Calculated properties

orthorhombic Ga2ZnGeO6 (Pna21) | DFT-r2SCAN | atomic volume: 10.2 A^3/atom
tetragonal Ca3N5 (I4/mmm) | DFT-r2SCAN | atomic volume: 13.6 A^3/atom
trigonal CoAg2O2 (P-3m1) | DFT-r2SCAN | atomic volume: 12.2 A^3/atom
SrSi2 (P-3m1), no spin | DFT-r2SCAN | atomic volume: 23.5 A^3/atom; vs experiment: SrSi2 (P4332): volume 23.04 Å³/atom (diffraction)